First-principles data

TaVN₂ [P-6] / MS0 / volume: 10.5 Å³/atom
wurtzite magnesia [P6₃mc] / DFT (r2SCAN) / volume: 11.7 Å³/atom; vs experimental value: MgO (Fm-3m): volume = 9.33 Å³/atom (298 K, diffraction)
Ti₆Al₃C₂N [Cm] / MACE-MPA-0 (machine-learned potential) / volume: 13.6 Å³/atom
Si5C [I-4m2], +2.25% biaxial strain in the (001) plane / DFT (r2SCAN) / volume: 16.9 Å³/atom